PBEsol predicts that the (10-10) surface of Al6C3SeS2 [P31m] (5.2 Å film) has a surface energy of 1.32 J/m².

RPBE gives TlInBi$_2$ [Pmma] a density of states within about 0.4 eV of the Fermi level of 0.479 states/eV per atom.

PBE+D3(BJ) gives WMoS$_2$Se$_2$ [Cm] a lattice constant a of 12.59 Å, a lattice constant b of 3.215 Å, a lattice constant c of 5.571 Å, a density of 7.484 g/cm³, a mean distance to the nearest neighbour of 2.444 Å and a β of the conventional cell of 99.13 °.

r2SCAN+rVV10 gives an atomically thin sheet of alpha-tin(II) selenide [Pnma] (2 layers) an ionization potential of 4.55 eV. When SnSe (orthorhombic (GeS-type, Pnma)) is measured, the ionisation energy is 4.92 eV ((100) face, XPS secondary cut-off).